Calculated properties

At the PBEsol level, CsYCdN2 (P222) shows a computed electronic band gap of 0.37 eV.
At the WC level, a (11-20) slab of ZrBeSi (P63/mmc) (5.6 Å film) shows a computed electronic band gap of 0.00 eV.
At the HSE06@PBE level, a (110) slab of B3 zinc monoxide (9.8 Å film) shows a computed electronic band gap of 2.70 eV. In experiments on bulk ZnO (zinc blende, F-43m), the band gap is 3.27 eV.
At the GW (G0W0@PBE) level, ordered AlAs0.75P0.25 (P-43m) shows a computed electronic band gap of 1.89 eV.
At the PBEsol level, Zr3Au4Pb2 (P-62m) shows a computed electronic band gap of 0.00 eV.
According to rev-vdW-DF2, Ge5C3 (Cm) has a computed electronic band gap of 0.00 eV.
According to PBE, a (10-10) slab of alpha-titanium (P63/mmc) (7.6 Å film) has a computed electronic band gap of 0.00 eV. Experimentally, bulk Ti (P63/mmc) has a band gap of 0 eV (a metal, no gap).
At the HSE06 level, a sheet of rhombohedral chromic bromide (1 layer) shows a computed electronic band gap of 3.07 eV. Measurements on bulk CrBr3 (R-3) find an optical gap of 1.68 eV (4.2 K, optical absorption).
According to r2SCAN+rVV10, MnFeCoNi (Pmm2) has a computed electronic band gap of 0.00 eV.
At the LDA level, a sheet of InSbSeTe2 (R3m) (1 layer) shows a computed electronic band gap of 0.51 eV.
At the AM05 level, Cd2Hg6SSeTe6 (Pm) shows a computed electronic band gap of 0.00 eV.
According to PBE+D3, Bi2Te2Se (R-3m) (remark: doubtful: the gap is so narrow that the bands may be crossed or inverted) has a computed electronic band gap of 0.05 eV. In experiments on it, the band gap is 0.29 eV (maximum of Bi2Te3-Bi2Se3 solid solutions, near this composition).
At the HSE06@PBE level, a sheet of InTeI (P21/c) (1 layer) shows a computed electronic band gap of 2.77 eV.
According to PBE, MgO (Fm-3m) has a computed electronic band gap of 4.49 eV. In the lab, it shows a band gap of 7.7 eV (approximate).
At the PBEsol level, Sn3PtSe8 (R-3m) shows a computed electronic band gap of 0.29 eV.
At the LDA (VWN) level, a sheet of Hf3S3Te2Se (P31m) (1 layer) (remark: doubtful: the gap is so narrow that the bands may be crossed or inverted) shows a computed electronic band gap of 0.05 eV.